Cd2ZnSSe2 [P3m1], Va_S[0] (next to 1 Cd and 3 Zn), 36-atom simulation cell, with respect to the elemental phases by r²SCAN => formation enthalpy 3.15 eV
Mo3S3Se2Te [P3m1], Va_S[0] (site 2 of 3), 36-site supercell by r2SCAN+D3(BJ) (remark: doubtful) => total magnetization of the cell 0.247 μB, maximum atom-resolved spin moment 0.078 μB
ScPdAuAg [I-4m2], (100) surface, 6.0 Å film by GGA-PBEsol => work function Φ 4.23 eV
O1-NiO2, Ti_Ni, substituted fraction x = 1/9 by rev-vdW-DF2 => substitutional energy -5.92 eV
LiScSi2O6 clinopyroxene (001) surface [C2/c], 7.5 Å thick by MS-PBEl => electron affinity 3.01 eV
Ta5Mo4Pt [P4/mmm] by PET-OMAD-S (machine-learned potential) => compression modulus 223 GPa
Nb3TeI7 [P3m1], sheet, 3 layers by rVV10 (remark: doubtful) => ionization potential (IP) 4.33 eV
Ru3Co2 (10-10) surface [P-3m1], 6.8 Å thick by r²SCAN => calculated band gap 0.00 eV
NiTeO2 [P1], Va_O[0] (site 7 of 8), 32-site supercell by GGA-PBEsol (remark: doubtful) => total magnetization of the cell 0.055 μB
Sc2WBiO8 [Cmmm] by WC (remark: doubtful: it includes the strain energy of another functional's geometry) => E_form -2.51 eV per atom
ordered Ca4As2.5P0.5 [I-4] by MS-PBEl => electronic density of states near the Fermi level (within about 0.4 eV) 0.643 states/eV per atom
Ag2SnTe3 (010) surface [Fdd2], 13.5 Å thick by HSE06 => calculated band gap 0.88 eV [experiment: bulk Ag2SnTe3 (phase not stated): band gap 0.08 eV (electrical)]
hexagonal perovskite RbCoCl3 (11-20) surface [P63/mmc], 6.9 Å thick by r²SCAN => γ_surf 0.18 J m-2
Y2Al3Si2 [C2/m] by GGA-PBEsol => volume per atom 18.7 Å^3/atom [experiment: volume 19.11 Å³/atom (293 K, diffraction)]
LaNbO4 [I41/a], Al_Nb, substituted fraction x = 1/8 by r²SCAN => substitutional energy 5.57 eV
Ta2W, (001)-oriented slab, ~10 Å thick, outermost Ta replaced by V by LDA => electronic density of states near the Fermi level (within about 0.2 eV) 1.455 states/eV per atom, degree of spin polarisation around EF 31.30 %, maximum atom-resolved spin moment 0.489 μB
MgPd2 [Pnma], (010) surface, 8.2 Å film by HSE06 => work function Φ 4.09 eV
Hf4S3Se3Te2 [P3m1], Va_Hf[0] (site 1 of 4), 36-atom simulation cell, with respect to the elemental phases by r2SCAN+D3(BJ) => formation enthalpy 8.23 eV
ordered Mg0.5Zn0.5S (010) surface [Pnma], 5.5 Å thick by HISS => calculated minimum direct band gap 3.490 eV
NaSnBr3 [Cmc21], free-standing 2D crystal, 2L by rVV10 => energy of cleavage 0.21 J m-2
Cs2MgFeC6N6 [Fm-3m], Al_C, substituted fraction x = 1/12 by GGA-PBEsol => total magnetization of the cell 1 μB, maximum atom-resolved spin moment 0.505 μB
Li2PtF6 (100) surface [P42/mnm], 7.0 Å thick by r²SCAN => γ_surf 1.34 J m-2
Hf2Pt2Se5Te3 [Pm], As substituting for Se (site 3 of 5), 1 in 10 by r2SCAN+D3(BJ) => substitutional energy 1.46 eV
ordered Sn0.3125Ge0.6875 [P1] by HSE06 => electronic density of states near the Fermi level (within about 0.4 eV) 0.049 states/eV per atom
FeCoPt (110) surface [I4mm], 5.7 Å thick by HSEsol => calculated band gap 0.00 eV
Ga6NAs4Sb [Cm], H_i[0], 36-atom simulation cell, with respect to the elemental phases by r²SCAN => formation enthalpy -0.46 eV
YScAl4 [F-43m], Zr substituting for Sc, 1 in 8 by r2SCAN+SOC (remark: doubtful) => substitutional energy -0.15 eV
Nb3Mo2 [I4/mmm], Va_Nb[0] (14-fold site), 25-site supercell by rev-vdW-DF2 => electronic density of states near the Fermi level (within about 0.4 eV) 0.905 states/eV per atom
Y9Cu2Pd22Au3 [P1], far configuration by HSE06 (remark: doubtful: it includes the strain energy of another functional's geometry) => defect pairing energy (negative when pairing is favourable) 0.102 eV
CuAl2-type AgIn2, Co_Ag, substituted fraction x = 1/8 by r2SCAN+rVV10 (remark: doubtful: the k-mesh, or the interpolation on it, may be too coarse) => electronic density of states near the Fermi level (within about 0.4 eV) 0.399 states/eV per atom
orthorhombic RuB2, Sn_Ru, substituted fraction x = 1/8 by LDA => electronic density of states near the Fermi level (within about 0.4 eV) 0.325 states/eV per atom
TiCoAl2 (11-20) surface [R3m], 5.7 Å thick by r²SCAN => electronic density of states near the Fermi level (within about 0.2 eV) 0.887 states/eV per atom